In the lab, ZrTiO4 (alloy, Pbcn) shows a band gap of 3.65 eV (diffuse reflectance at room temperature). When zirconium titanate in #30 is calculated with WC, the computed smallest direct gap is 3.146 eV.
Experimentally, unstrained TiO2 (anatase, I41/amd) has a smallest direct gap of 3.5 eV. We ran GFN1-xTB (tight binding) on titanium dioxide-II in #60 (-0.5% biaxial strain in the (001) plane) and found that its computed smallest direct gap is 2.028 eV.
Measurements on CaS (Fm-3m) find a smallest direct gap of 5.3 eV. When calcium sulfide in #194 is calculated with hybrid DFT (HSE06), the computed smallest direct gap is 4.031 eV.
When HfZrO4 in P-4m2 is calculated with PW91, the computed smallest direct gap is 4.405 eV.